compound & space group & case & functional & remark & result & experimental value \\
\hline
Mg$_{2}$Al$_{5}$ & I4/mmm & ε = +2.4% along [110], all other strain components zero & WC & - & DOS within ~0.2 eV of E$_{F}$ 0.391 states/eV per atom & - \\
Ga$_{8}$PAs$_{6}$Sb & Pmm2 & - & GLLB-SC & - & electron band mass 0.05 mₑ & - \\
MgCuZn & Imma & - & PBE & - & DOS within ~0.2 eV of E$_{F}$ 0.231 states/eV per atom & - \\
K$_{3}$PBr$_{6}$ & Fm$\bar{3}$m & - & SevenNet-0 (machine-learned potential) & - & elastic modulus C$_{11}$ 27.01 GPa; elastic modulus C$_{12}$ 6.92 GPa; elastic modulus C$_{44}$ -7.55 GPa & - \\
Pb$_{2}$ZrTiO$_{6}$ & I4/m & (001) plane strained biaxially by +0.8% & PBEsol & - & length of lattice vector a 5.700 Å; c-axis lattice parameter 8.070 Å; ρ$_{calc}$ 8.227 g cm⁻³; mean nearest-neighbor separation 2.114 Å; d$_{min}$(Zr–first shell) 2.080 Å; maximum first-shell bond length around zirconium 2.100 Å & - \\
ordered Ti$_{0.75}$Zr$_{0.25}$Si & Pmmm & (010) plane strained biaxially by +0.8% & PET-OMat-S (machine-learned potential) & - & mean atomic volume 15.6 Å^3/atom & - \\
YCd2Si2 & P-3m1 & - & PBE & - & DOS(E$_{F}$) 0.350 states/eV per atom & - \\
Ge2SSe & - & sheet & HSE06@PBE & - & calculated VBM–CBM gap 2.01 eV & - \\
LaBiAl2O6 & I-42m & - & r2SCAN & doubtful & direction-averaged hole mass m$_{h}$ (harmonic mean) 1.260 mₑ & - \\
TiMoC & P31m & at the lattice parameters of HfMoC & PBEsol & - & mean nearest-neighbor separation 2.161 Å; average distance from the Ti site to its 3 nearest neighbors 2.185 Å & - \\
SrGa2Zn2 & Imm2 & - & PBE & - & mean atomic volume 20.9 Å^3/atom & - \\
paraelectric LiTaO$_{3}$ & - & (0001) plane strained biaxially by +3% & HSE06@PBE & - & calculated VBM–CBM gap 4.99 eV & unstrained LiTaO3 (R3c): band gap = 4.7 eV \\
ordered SnS$_{0.5}$Se$_{0.5}$ & P4/mmm & at the lattice parameters of Pb$_{2}$SSe & PET-OMAD-S (machine-learned potential) & - & isotropic shear modulus μ (Hill approximation) 21.53 GPa; E$_{Hill}$ 53.15 GPa; elastic modulus C$_{11}$ 61.02 GPa; elastic modulus C$_{12}$ 34.34 GPa; elastic modulus C$_{13}$ 4.72 GPa; elastic modulus C$_{33}$ 90.59 GPa & - \\
HfSiO$_{4}$ & I4$_{1}$md & - & PBE & - & formation enthalpy -2.92 eV/atom & HfSiO4 (I41/amd): formation enthalpy = -2050 kJ/mol (powder, 298 K, drop solution calorimetry) \\
RuPdNi$_{2}$Si$_{4}$ & Pm & - & LDA & - & DOS within ~0.2 eV of E$_{F}$ 0.214 states/eV per atom & - \\
Mg$_{14}$GaSb & P$\bar{6}$m2 & - & MACE-MPA-0 (machine-learned potential) & - & formation enthalpy -0.05 eV/atom & - \\
Hf$_{4}$Nb$_{3}$ & Imm2 & - & PET-OMat-S (machine-learned potential) & - & mean atomic volume 20.7 Å^3/atom & - \\
AgCrOF$_{3}$ & P2$_{1}$ & - & PBE+U & - & total magnetic moment per atom 0.33 Bohr magnetons per atom & - \\
beta-CuBr & P63mc & - & r2SCAN & - & ρ$_{calc}$ 5.265 g cm⁻³; mean nearest-neighbor separation 2.440 Å; length of lattice vector a 3.985 Å; c-axis lattice parameter 6.580 Å; average distance from the Br site to its 4 nearest neighbors 2.449 Å & a = 4.06, c = 6.66 Å (hexagonal, high-temperature phase above 384 C); CuBr (F-43m): density = 5.05 g/cm³ \\
BaPbAsI & Pmm2 & - & B3LYP & - & calculated E$_{g}$^dir 1.738 eV & - \\
HfSn3O8 & Pmmm & +0.75% shear strain between [100] and [001] & PBE & - & E(ε) − E(0) 0.192 meV atom⁻¹; shearing stress (τ) 0.649 GPa & - \\
ordered Sn$_{0.75}$Si$_{0.25}$O$_{2}$ & P2/m & under 10 GPa & r2SCAN & - & direction-averaged hole mass m$_{h}$ (harmonic mean) 1.555 mₑ & - \\
Ag$_{2}$CoAl & P4/mmm & - & PBEsol & without LO-TO splitting & highest-frequency Γ mode without LO–TO splitting 274 cm⁻¹ & - \\
Ta2ZrCN2 & Pm & - & PBE & - & formation enthalpy -0.91 eV/atom & - \\
AlAg & P4/nmm & - & EAM (force field) & - & mean atomic volume 17.4 Å^3/atom & AlAg (R-3m): volume = 17.18 Å³/atom (diffraction) \\
Cs2NaLaCl6 & P4/mmm & at 8 GPa & HSE06@PBE & - & calculated E$_{g}$^dir 5.296 eV & - \\
Na$_{3}$As & Fm$\bar{3}$m & -1.5% strain applied along the [110] axis & PBE+D3 & - & E(ε) − E(0) 0.359 meV atom⁻¹; uniaxial stress (tension positive) -0.344 GPa & - \\
Rh$_{2}$Co$_{4}$CuAl$_{7}$ & Amm2 & - & MACE-MPA-0 (machine-learned potential) & - & mean atomic volume 12.4 Å^3/atom & - \\
Cd$_{2}$SbCl & R3m & - & PBE+D3(BJ) & - & mean atomic volume 33.2 Å^3/atom & - \\
PbCd$_{2}$ZnSe$_{4}$ & P3m1 & under 3 GPa & PBE & - & mean atomic volume 28.4 Å^3/atom & - \\
BaSrHf2O6 & I-42m & - & SevenNet-0 (machine-learned potential) & without LO-TO splitting & highest-frequency Γ mode without LO–TO splitting 788 cm⁻¹ & - \\
ordered Sc$_{0.75}$Al$_{0.25}$N & R$\bar{3}$m & - & LAK & - & calculated VBM–CBM gap 0.84 eV & - \\